We ran HSE12s+SOC on W<sub>8</sub>NbMo (space group P-1) ((001)-plane biaxial strain: -4.5%) and found that its volume per atom is 15 Å3/atom.
When CsCd2BO3BrCl (space group R3) is calculated with MACE-MPA-0 (machine-learned potential), the volume per atom is 29 Å3/atom.
We ran DFT-PBEsol on BeZn4Se5 (space group R3m) and found that its volume per atom is 21 Å3/atom.
When ScInAl<sub>2</sub>N<sub>4</sub> (space group P-4m2) is calculated with PET-OMat-S (machine-learned potential), the volume per atom is 13 Å3/atom.
When TiTa<sub>2</sub>Ge<sub>2</sub>Si<sub>4</sub> (space group C222) is calculated with DFT-PBEsol, the volume per atom is 15 Å3/atom.
We ran mBEEF on CdZnSeTe (space group R3m) and found that its volume per atom is 29 Å3/atom.
We ran DFT-HSE06 on Ta<sub>4</sub>Cr<sub>3</sub> (space group P6/mmm) (+1.2% axial strain in the [0001] direction) and found that its volume per atom is 15 Å3/atom.
When Sr<sub>4</sub>Ir<sub>4</sub>AlSnSi<sub>2</sub> (space group I4mm) is calculated with DFT-r2SCAN, the volume per atom is 24 Å3/atom.
We ran Stillinger-Weber (force field) on wurtzite CdSe (space group P63mc) (+0.8% biaxial strain in the (11-20) plane) and found that its volume per atom is 28 Å3/atom. Experimentally, unstrained CdSe (P63mc) has a volume of 28.05 Å³/atom (diffraction).
When CsRbLiSb (space group P2<sub>1</sub>/m) is calculated with DFT-PBEsol, the volume per atom is 40 Å3/atom.
When Mo<sub>3</sub>SnS<sub>7</sub>Te (space group P3m1) is calculated with r2SCAN+D3(BJ), the volume per atom is 20 Å3/atom.
We ran DFT-PBEsol on NiZrF<sub>6</sub> (space group Fm-3m) ((001)-plane biaxial strain: -1.5%) and found that its volume per atom is 15 Å3/atom.
We ran DFT-r2SCAN on AlGe<sub>2</sub>Sb (space group I-42d) and found that its volume per atom is 26 Å3/atom.
When Ga<sub>4</sub>P<sub>2</sub>AsSb (space group P-42m) is calculated with GFN1-xTB (tight binding), the volume per atom is 24 Å3/atom.
We ran DFT-PBEsol on Mn2CoGe (space group F-43m) (-0.75% uniaxial strain along [001]) (remark: doubtful) and found that its volume per atom is 11 Å3/atom.
When Fe3RuGa12 (space group Amm2) is calculated with DFT-HSE06, the volume per atom is 16 Å3/atom.
We ran r2SCAN-L on Ti3Mo2WGe2Si (space group Amm2) and found that its volume per atom is 16 Å3/atom.
When TaZnAl<sub>2</sub> (space group P4/mmm) is calculated with DFT-r2SCAN, the volume per atom is 15 Å3/atom.
When MnPd<sub>5</sub> (space group P-62m) is calculated with DFT-HSE06 (remark: not the ground state), the volume per atom is 15 Å3/atom.
We ran r2SCAN+rVV10 on NbNi<sub>2</sub> (space group P6/mmm) and found that its volume per atom is 13 Å3/atom.
When LiZn<sub>2</sub>AlSe<sub>4</sub> (space group I-42m) is calculated with vdW-DF2, the volume per atom is 25 Å3/atom.
We ran SCAN+rVV10 on ramsdellite-type titanium(IV) oxide (at a pressure of 20 GPa) and found that its volume per atom is 9 Å3/atom. Experiment gives TiO2 (Pnma) at ambient pressure a volume of 11.43 Å³/atom (diffraction).
We ran DFT-HSE06 on Sr<sub>2</sub>ZnO<sub>2</sub>Cl<sub>2</sub> (space group I4/mmm) and found that its volume per atom is 18 Å3/atom.
When YInF6 (space group Fm-3m) is calculated with MS-B86bl, the volume per atom is 20 Å3/atom.
When CdHg<sub>3</sub>Sn<sub>4</sub>S<sub>4</sub> (space group Cm) is calculated with DFT-PBEsol, the volume per atom is 25 Å3/atom.
We ran DFT-r2SCAN on WC-type ZrSe (space group P-6m2) and found that its volume per atom is 20 Å3/atom.
When Ti6CuRu2Zn3 (space group Cmmm) is calculated with DFT-r2SCAN, the volume per atom is 15 Å3/atom.
We ran vdW-DF-cx on CsBrI<sub>2</sub> (space group R-3m) and found that its volume per atom is 42 Å3/atom.
We ran MS-PBEl on Ta<sub>5</sub>Cr (space group P-3m1) and found that its volume per atom is 17 Å3/atom.
We ran PET-OMAD-S (machine-learned potential) on Cs2SiS3 (space group C2/m) and found that its volume per atom is 32 Å3/atom.
We ran DFT-HSE06 on Fe<sub>5</sub>Ga (space group C2/m) (+2.4% axial strain in the [010] direction) and found that its volume per atom is 13 Å3/atom.
We ran r2SCAN+D3(BJ) on InGaP<sub>2</sub> (space group Cmmm) and found that its volume per atom is 24 Å3/atom.